Computed values

When body-centered tetragonal indium metal is calculated with vdW-DF2, the cell volume per atom is 34 Å3/atom. As measured, it has a volume of 26.14 Å³/atom (diffraction). We ran DFT (PBEsol) on K4PdPtH4 (Cmmm) and found that its cell volume per atom is 20 Å3/atom. When PbRu2O6 (P-31m, no. 162) is calculated with SevenNet-l3i5 (machine-learned potential), the cell volume per atom is 14 Å3/atom. When RbTaF6 (Fm-3m) is calculated with DFT (r2SCAN), the cell volume per atom is 26 Å3/atom. When scandium orthoaluminate (R3c, no. 161) is calculated with DFT (r2SCAN), the cell volume per atom is 10 Å3/atom. Experimentally, ScAlO3 (Pnma) has a volume of 9.30 Å³/atom (diffraction). When MgNbPt2 (P4/mmm, no. 123) is calculated with PET-OMAD-S (machine-learned potential), the cell volume per atom is 16 Å3/atom. When HfTa2C2 (Immm, no. 71) is calculated with WC, the cell volume per atom is 14 Å3/atom. We ran SevenNet-0 (machine-learned potential) on chalcopyrite magnesium germanium diphosphide and found that its cell volume per atom is 23 Å3/atom. When Zn3SeTe2 (P-4m2) is calculated with Stillinger-Weber (force field), the cell volume per atom is 26 Å3/atom. When In4AsSb3 (P-4m2, no. 115) is calculated with TM, the cell volume per atom is 33 Å3/atom. We ran DFT (r2SCAN) on Mg2CdHgSe4 (Pm) (+1% biaxial strain in the (100) plane) and found that its cell volume per atom is 29 Å3/atom. We ran DFT (PBEsol) on Ca2La2O2S3 (C2/m) (remark: doubtful: it relaxed to a cell whose proportions differ from the given one's by over 8%) and found that its cell volume per atom is 23 Å3/atom.